{"compound": "Cu3Au-type PtCu3", "method": "DFT (PBEsol)", "remark": "doubtful", "mean Fermi velocity [10⁵ m/s]": 5.078}
{"compound": "ruthenium monosilicide", "space_group": "Fm-3m", "method": "r2SCAN meta-GGA", "remark": "doubtful", "mean Fermi velocity [10⁵ m/s]": 3.726}
{"compound": "L12 TiNi3", "space_group": "Pm-3m", "method": "r2SCAN meta-GGA", "mean Fermi velocity [10⁵ m/s]": 2.136, "energy relative to the P63/mmc structure [meV/atom]": 17.89}
{"compound": "Hf2GaC", "space_group": "R3m", "system": "at p = 8 GPa", "method": "AM05", "mean Fermi velocity [10⁵ m/s]": 5.734}
{"compound": "Ni3Fe", "space_group": "I4/mmm", "method": "r2SCAN meta-GGA", "mean Fermi velocity [10⁵ m/s]": 2.829, "spin polarisation near the Fermi level [%]": -67.59, "shear modulus (Hill average) [GPa]": 98.52, "Young's modulus (Hill average) [GPa]": 255.5, "elastic constant C11 [GPa]": 286.1, "elastic constant C12 [GPa]": 172.2}
{"compound": "yttrium bismuthide", "space_group": "Pm-3m", "system": "lattice parameters set to ScBi values", "method": "rMS-RPBEl", "remark": "doubtful", "mean Fermi velocity [10⁵ m/s]": 3.561}
{"compound": "InPbTe2", "space_group": "P4/mmm", "method": "DFT-LDA", "remark": "doubtful", "mean Fermi velocity [10⁵ m/s]": 5.332}
{"compound": "β-tungsten carbide", "method": "BLYP", "remark": "doubtful", "mean Fermi velocity [10⁵ m/s]": 6.705}
{"compound": "3R-niobium disulfide", "system": "+2% strain applied along the [11-20] axis", "method": "rev-vdW-DF2", "mean Fermi velocity [10⁵ m/s]": 2.244, "energy relative to the unstrained cell [meV/atom]": 3.335, "uniaxial stress, positive in tension [GPa]": 2.865}
{"compound": "triniobium aluminide", "space_group": "P4/mmm", "system": "+1.5% shear deformation between [110] and [001]", "method": "DFT (PBEsol)", "remark": "doubtful", "mean Fermi velocity [10⁵ m/s]": 3.536}
{"compound": "hafnium nitride", "space_group": "P6_3/mmc", "system": "-1.5% strain applied along the [0001] axis", "method": "r2SCAN meta-GGA", "remark": "doubtful", "mean Fermi velocity [10⁵ m/s]": 5.173}
{"compound": "cubic niobium nitride", "system": "lattice parameters set to HfN values", "method": "r2SCAN meta-GGA", "mean Fermi velocity [10⁵ m/s]": 8.165, "shear modulus (Hill average) [GPa]": 99.77, "Young's modulus (Hill average) [GPa]": 261.3, "elastic constant C11 [GPa]": 458.0, "elastic constant C12 [GPa]": 113.7, "elastic constant C44 [GPa]": 68.11, "expt.": "unstrained NbN (Fm-3m): shear modulus = 165 GPa (Voigt average of elastic constants measured by neutron scattering), Young's modulus = 400 GPa (sound velocity), C11 = 608 GPa (295 K, neutron scattering), C12 = 134 GPa (295 K, neutron scattering), C44 = 117 GPa (295 K, neutron scattering)"}
{"compound": "Nb2MoRu", "space_group": "P4/mmm", "system": "lattice parameters set to Nb2MoCo values", "method": "SCAN+rVV10", "remark": "doubtful", "mean Fermi velocity [10⁵ m/s]": 3.886}
{"compound": "AgInSeTe", "space_group": "R3m", "system": "(0001) in-plane biaxial strain of +2.4%", "method": "r2SCAN meta-GGA", "remark": "doubtful", "mean Fermi velocity [10⁵ m/s]": 3.261}
{"compound": "CuInSb", "space_group": "I4mm", "system": "on the lattice of AgInSb", "method": "r2SCAN meta-GGA", "remark": "doubtful", "mean Fermi velocity [10⁵ m/s]": 8.733}
{"compound": "LaYAl2", "space_group": "Fm-3m", "method": "DFT-LDA", "remark": "doubtful", "mean Fermi velocity [10⁵ m/s]": 5.179}
{"compound": "V2PdLi", "space_group": "P4/mmm", "method": "HSEsol", "remark": "doubtful", "mean Fermi velocity [10⁵ m/s]": 4.597}
{"compound": "L12 Pt3Ag", "space_group": "Pm-3m", "system": "+1% strain applied along the [110] axis", "method": "SCAN", "mean Fermi velocity [10⁵ m/s]": 4.189}
{"compound": "TiNi2Pt", "space_group": "P4/mmm", "system": "(001) in-plane biaxial strain of +3%", "method": "N12", "mean Fermi velocity [10⁵ m/s]": 1.518, "energy relative to the unstrained cell [meV/atom]": 19.46, "mean in-plane stress, positive in tension [GPa]": 8.066}
{"compound": "CrHf2Pd", "space_group": "Fm-3m", "method": "HSE06 hybrid DFT", "remark": "doubtful", "mean Fermi velocity [10⁵ m/s]": 3.542}
{"compound": "L12 Mn3Ge", "space_group": "Pm-3m", "system": "(111) in-plane biaxial strain of +0.8%", "method": "r2SCAN meta-GGA", "mean Fermi velocity [10⁵ m/s]": 2.998, "spin polarisation near the Fermi level [%]": -35.79, "largest spin moment on one atom [μB]": 3.215, "energy relative to the unstrained cell [meV/atom]": 1.442, "mean in-plane stress, positive in tension [GPa]": 2.254, "expt.": "unstrained Mn3Ge (Pm-3m): ordered moment = 0.87 μB (powder, for Mn, saturation magnetisation per Mn)"}
{"compound": "TaMoIrRh", "space_group": "Pmmm", "system": "lattice parameters set to WMoIrRh values", "method": "DFT-LDA", "remark": "doubtful", "mean Fermi velocity [10⁵ m/s]": 5.907}
{"compound": "ScPt2Zn", "space_group": "P4/mmm", "method": "DFT (PBEsol)", "remark": "doubtful", "mean Fermi velocity [10⁵ m/s]": 7.368}
{"compound": "AuInSn", "space_group": "R3m", "method": "r2SCAN+rVV10", "remark": "doubtful", "mean Fermi velocity [10⁵ m/s]": 10.94}